{"formula": "rock-salt rubidium chloride", "xc": "r²SCAN+rVV10", "mean atomic volume [Å³ per atom]": 35.1, "measured": "volume 35.60 Å³/atom (diffraction)"}
{"formula": "Se", "sg": "Pmc21", "case": "at 4.5 GPa", "xc": "PET-OMAD-S (machine-learned potential)", "remark": "doubtful", "mean atomic volume [Å³ per atom]": 20.5, "measured": "Se (P21/c) at ambient pressure: volume 30.13 Å³/atom (diffraction)"}